DFT results

compound & space group & system & method & calculated smallest direct gap [eV] & experimental value \\
\hline
HfSiO4 & Cmmm & - & HSE06@PBE & 3.662 & - \\
PbSnTe2 & R-3m & (11-20) surface, 9.2 Å film & DFT-HSE06 & 1.214 & - \\
In2GaAl2As5 & R3m & (11-20) surface, 4.1 Å film & DFT (LDA) & 1.859 & - \\
MoWS₂Se₂ & Pm, No. 6 & isolated sheet, 2-layer stack & HSE06@PBE & 2.026 & MoWS2Se2 (alloy, P63/mmc): optical gap 1.74 eV (nanostructure, UV-Vis absorbance) \\
NaKSe (100) & Pnma, No. 62 & t_film = 8.1 Å & HSE06@PBE & 2.473 & - \\
ZnCdSe₂ (112̄0) & R3m, No. 160 & t_film = 6.1 Å & HSE06@PBE & 2.612 & bulk ZnCdSe2 (alloy, F-43m): band gap 2.1 eV (experimental value quoted from Adachi's 2009 compilation) \\
orthorhombic tridymite (silicon(IV) oxide) & C222₁, No. 20 & (110) surface plane, t_film = 4.4 Å & WC & 5.843 & bulk SiO2 (P42/mnm): optical gap 8.75 eV (single crystal, 290 K, optical absorption threshold) \\
hawleyite (cadmium monosulfide) & - & (110) surface plane, t_film = 14.6 Å & PBE0@PBE & 2.952 & bulk CdS (sphalerite, F-43m): band gap 2.4 eV \\
CdSiBi₂ (110) & I4̄2d, No. 122 & t_film = 9.2 Å & HSEsol & 0.703 & - \\
MgCdS2 & R-3m & (11-20) surface, 7.6 Å film & HSE06@PBE & 1.854 & - \\
ferrous disulfide (FeS₂) & - & (001) surface slab, ~8 Å thick, outermost S replaced by Te & HSEsol & 1.554 & - \\
cadmium dichloride (CdCl₂) & R3̄m, No. 166 & isolated sheet, 4-layer stack & LDA (VWN) & 3.358 & bulk CdCl2 (R-3m): band gap 6.4 eV (single crystal, near-normal-incidence reflectance) \\
Al₄GaAs₅ (010) & Cm, No. 8 & t_film = 6.0 Å & DFT-r2SCAN & 0.914 & - \\
titanium(IV) oxide (TiO₂) & Pnma, No. 62 & (001) surface plane, t_film = 18.0 Å & DFT-PBEsol & 2.826 & bulk TiO2 (anatase, I41/amd): smallest direct gap 3.98 eV (experiment quoted from earlier work) \\
aluminum(III) oxide (Al₂O₃) & R3m, No. 160 & (112̄0) surface plane, t_film = 9.1 Å & DFT-r2SCAN & 4.250 & bulk Al2O3 (α, R-3c): band gap 8.8 eV (300 K) \\
ZrTiO4 & C2/m & - & r2SCAN+D3(BJ) & 3.857 & ZrTiO4 (alloy, Pbcn): band gap 3.65 eV (diffuse reflectance at room temperature) \\